DFT results

Q: What does rVV10 give for Co2Au3In3 (P3m1, trigonal) (under uniaxial strain of -3% in the [0001] direction)?
A: The density of states within about 0.2 eV of the Fermi level is 0.611 states/eV per atom, the spin polarisation near the Fermi level is -33.11 %, the largest spin moment on one atom is 1.798 μB and the uniaxial stress, positive in tension is -0.949 GPa.

Task: estimate the WC result for SnGe2Se3 (Immm).
Answer: volume 24.1 Å³ per atom

Q: What does WC give for CaAgZn (C2/m, monoclinic) ((001) in-plane biaxial strain of +1.5%)?
A: The density of states within about 0.2 eV of the Fermi level is 0.549 states/eV per atom, the energy relative to the unstrained cell is 3.539 meV/atom and the mean in-plane stress, positive in tension is 1.693 GPa.

Q: What does HSE06@PBE give for InAlN2 (P3m1)?
A: The calculated band gap is 1.92 eV.
Measurements on Al0.5In0.5N (alloy, wurtzite, P63mc) find an optical gap of 2.56 eV (film, sputtered on sapphire, degenerate n-type 10^20-10^21 cm-3, Burstein-Moss shifted).

Q: What does DFT (PBE) give for Ba2ZrTiO6 (P4mm, tetragonal)?
A: The shear modulus (Hill average) is 84.90 GPa, the Young's modulus (Hill average) is 210.4 GPa, the elastic constant C11 is 280.6 GPa, the elastic constant C12 is 85.11 GPa and the elastic constant C13 is 78.70 GPa.

Task: estimate the HSE06@PBE result for KLuS2 (R-3m, rhombohedral) (under biaxial strain of +3% in the (10-10) plane, other dimensions fixed).
Answer: calculated band gap 3.43 eV
Experiment gives KLuS2 (R-3m) an optical gap of 4.03 eV (at room temperature, by photoluminescence excitation, on Eu-doped single-crystalline platelets).

Task: estimate the DFT (PBEsol) result for Co3NiSi4 (R3) (-0.75% biaxial strain in the (0001) plane).
Answer: density of states within about 0.2 eV of the Fermi level 0.390 states/eV per atom, energy relative to the unstrained cell 1.674 meV/atom and mean in-plane stress, positive in tension -3.356 GPa

Q: What does SCAN give for ordered W0.5Mo0.5O3 (P4/nmm, tetragonal) (remark: doubtful: it includes the strain energy of another functional's geometry)?
A: The formation energy is -2.17 eV per atom.